crystal & space group & method & result & experimental value \\
\hline
trigonal GaBP$_2$ & P3m1, trigonal & DFT (PBEsol) & lowest optical phonon at the zone centre (negative if imaginary) 114.1 cm⁻¹ & - \\
rhombohedral NaNCO & R3m, rhombohedral & DFT (PBEsol) & calculated band gap 4.40 eV & - \\
B2 CoAl & Pm-3m & DFT (LDA) & bulk modulus 210 GPa & bulk modulus = 162 GPa (CsCl type) \\
beta-PbF$_2$ & - & PET-OMAD-S (machine-learned potential) & volume 17.1 Å³ per atom & volume = 17.38 Å³/atom (diffraction) \\
cubic HfCu$_2$In & Fm$\bar{3}$m, cubic & DFT (PBEsol) & density of states within about 0.2 eV of the Fermi level 0.319 states/eV per atom; mean Fermi velocity 7.395 10⁵ m/s; shear modulus (Hill average) 56.08 GPa; Young's modulus (Hill average) 148.3 GPa; elastic constant C11 181.1 GPa; elastic constant C12 117.4 GPa & - \\
A15 Zr3Au & Pm-3n & DFT (LDA) & formation energy -0.42 eV per atom & - \\
rock-salt CaO & - & DFT (PBE) & bulk modulus 106 GPa & bulk modulus = 112 GPa (300 K, adiabatic) \\
NaCl-type LiI & - & DFT (LDA) & hole mass (harmonic mean over directions) 0.714 m_e; shear modulus (Hill average) 17.13 GPa; Young's modulus (Hill average) 42.13 GPa; elastic constant C11 49.27 GPa; elastic constant C12 14.31 GPa; elastic constant C44 16.91 GPa & shear modulus = 10.89 GPa (rock salt, single crystal, 295 K, Hill average of single-crystal constants, ultrasonic pulse), Young's modulus = 27.45 GPa (NaCl structure, polycrystal, 298 K, Voigt-Reuss-Hill average of single-crystal constants, from single-crystal elastic constants), C11 = 29.07 GPa (NaCl type, single crystal, 295 K), C12 = 14 GPa (300 K), C44 = 14.07 GPa (NaCl structure, single crystal, 298 K, adiabatic, ultrasonic) \\